Computed values

compound, symmetry, system, method, remark, result, experiment
h-BN, P63/mmc, started as P63/mmc, DFT-r2SCAN, -, calculated minimum direct band gap 4.186 eV, "BN (hexagonal layered, P63/mmc): smallest direct gap 6.36 eV (film, 300 K, photocurrent excitation spectroscopy)"
ZrHfO4, P-4m2, "+2% biaxial strain in the (001) plane, other dimensions held", HSE06@PBE, -, calculated band-gap energy 5.92 eV, -
Ca6PSbCl6, P4/mmm, on the lattice of Ca6PAsCl6, DFT-PBE, -, nearest-neighbor distance averaged over all atoms 2.825 angstrom; avg. NN distance at the Sb site (6 neighbors) 2.918 angstrom, -
HfSi2O6, C2, -, DFT-PBEsol, doubtful, lowest Γ-point phonon frequency excluding acoustic modes (imaginary reported as negative) 68.64 1/cm, -
InGaP2, P3m1, -, DFT (LDA), -, calculated band-gap energy 0.63 eV, "Ga0.5In0.5P (alloy, F-43m): band gap 1.9 eV (298 K, direct, random alloy (disordered Ga/In))"
Au2NiAg, F-43m, on the lattice of Cu2NiAg, DFT-r2SCAN, -, magnetic moment per atom 0.00 μB/atom, -
HfSiO4, Cmmm, -, MACE-MPA-0 (machine-learned potential), -, atomic volume 10.2 Å³/atom, HfSiO4 (I41/amd): volume 10.73 Å³/atom (diffraction)
CuAlTe2, R-3m, -, PET-OMAD-S (machine-learned potential), -, Voigt–Reuss–Hill shear modulus 29.67 GPa; Hill-averaged Young's modulus 78.68 GPa; Poisson's ratio (Voigt–Reuss–Hill average) 0.326; polycrystalline longitudinal elastic wave velocity v_l 4.165 km s⁻¹; transverse wave speed c_T in a polycrystalline solid 2.116 km s⁻¹; θ_D^el 253.3 K, "CuAlTe2 (chalcopyrite, I-42d): Debye temperature 303 K"
LiBiBr4, C2/m, -, DFT-PBE, -, calculated minimum direct band gap 2.545 eV, -
rutile GeO2, P42/mnm, started as rutile, GW (G₀W₀@PBEsol), -, calculated band-gap energy 3.09 eV, band gap 4.6 eV (rutile)
RbSbF6, R-3, -, DFT-PBEsol, -, static dielectric constant κ 6.1, -
ω-Ti, -, at 3 GPa, vdW-DF, -, atomic volume 17.2 Å³/atom, Ti (P63/mmc) at ambient pressure: volume 17.66 Å³/atom (diffraction)